β-cristobalite SiO2 (I-42d) by HSE06+D3(BJ) → calculated bandgap energy 7.52 eV; vs measured: SiO2 (phase not stated): band gap 9.0 eV (300 K)
α-PtO₂ (P3̄m1, trigonal) by GW (G₀W₀@PBE) → calculated bandgap energy 2.50 eV; vs measured: PtO2 (P-3m1): band gap 1.8 eV (nanostructure, quoted from Jin et al.)
Cs₂RbBiF₆ (Fm3̄m, cubic), biaxially strained by +1.6% in the (001) plane by PBE0@PBE → calculated bandgap energy 6.86 eV
CdGeAs₂ (Pmm2, orthorhombic) by DFT (PBEsol) → calculated bandgap energy 0.00 eV; vs measured: CdGeAs2 (I-42d): band gap 0.52 eV (298 K)
TaGe2 (I4/mmm) by PBE+SOC → calculated bandgap energy 0.00 eV; vs measured: TaGe2 (phase not stated): band gap 0 eV (metallic, no gap)
HfTa₃NbC₅ (Imm2, orthorhombic) by rSCAN → calculated bandgap energy 0.00 eV
Sn3GeSi (R3m), -3% biaxial strain in the (0001) plane, other dimensions held by DFT (PBE) → calculated bandgap energy 0.00 eV
CsO (Immm, orthorhombic) by optB86b-vdW → calculated bandgap energy 1.60 eV
ordered Ge₀.₅Si₀.₅O₂ (Fmmm, orthorhombic), under 16 GPa by r2SCAN meta-GGA → calculated bandgap energy 5.35 eV
rutile MgF₂ (P4₂/mnm, tetragonal), biaxially strained by +1.5% in the (001) plane by HSE06@PBE → calculated bandgap energy 9.00 eV; vs measured: unstrained MgF2 (P42/mnm): band gap 12.4 eV (reflectance)
SnTe2 (I-42d) by revPBE (remark: doubtful: so small a gap may close between the k-points) → calculated bandgap energy 0.08 eV
10H-SiC (P3m1, trigonal), ε_[0001] = -1.2%, uniaxial by optB88-vdW → calculated bandgap energy 2.12 eV; vs measured: unstrained SiC (hexagonal, P63mc): band gap 3.0 eV (293 K)
Pb₂ZrTiO₆ (Pmm2, orthorhombic), biaxially strained by +1.5% in the (010) plane by HSEsol → calculated bandgap energy 3.33 eV
Ba₃Si₆N₂O₁₂ (P3̄, trigonal), ε_[11̄00] = +2%, uniaxial by r2SCAN meta-GGA → calculated bandgap energy 5.29 eV; vs measured: unstrained Ba3Si6N2O12 (P-3): optical gap 5.25 eV (powder, Tauc plot with exponent 1/2, diffuse reflectance)
BaPbSn₂O₆ (P4/mmm, tetragonal), biaxially strained by +1.6% in the (001) plane by HSE06@PBE → calculated bandgap energy 2.10 eV
GaAl₅N₆ (Amm2, orthorhombic) by HSE06@PBE → calculated bandgap energy 4.16 eV
Cd7SSe2Te4 (Cm), +1.6% biaxial strain in the (001) plane, other dimensions held by DFT (PBE) → calculated bandgap energy 0.32 eV
Ga3AlP4 (Amm2), +2% biaxial strain in the (001) plane, other dimensions held by PBE0@PBE → calculated bandgap energy 2.82 eV
KMgSb (P4/nmm, tetragonal) by PBE0@PBE → calculated bandgap energy 2.58 eV
wurtzite AlAs (P6₃mc, hexagonal) by DFT (PBEsol) → calculated bandgap energy 1.60 eV; vs measured: AlAs (zincblende, F-43m): band gap 2.15 eV (300 K, indirect)
VPtTe₄ (P2/m, monoclinic), +1.5% [001] uniaxial strain, lateral dimensions fixed by PBE+D3(BJ) → calculated bandgap energy 0.00 eV
ordered Mg₀.₅Zn₀.₅O (P3m1, trigonal), ε_[0001] = -2%, uniaxial by DFT (PBEsol) → calculated bandgap energy 1.57 eV; vs measured: Mg0.5Zn0.5O (alloy): band gap 4.5 eV (film, metastable solid solution)
Sc₆InN₇ (R3̄m, rhombohedral), biaxially strained by +4.5% in the (0001) plane by DFT (PBEsol) (remark: doubtful: the gap is so narrow that the bands may be crossed or inverted) → calculated bandgap energy 0.13 eV
In2PBr, sheet, +2.4% biaxial strain in its plane by DFT (PBE) (remark: doubtful: the k-points may have missed a band edge, or a crossing of bands) → calculated bandgap energy 0.24 eV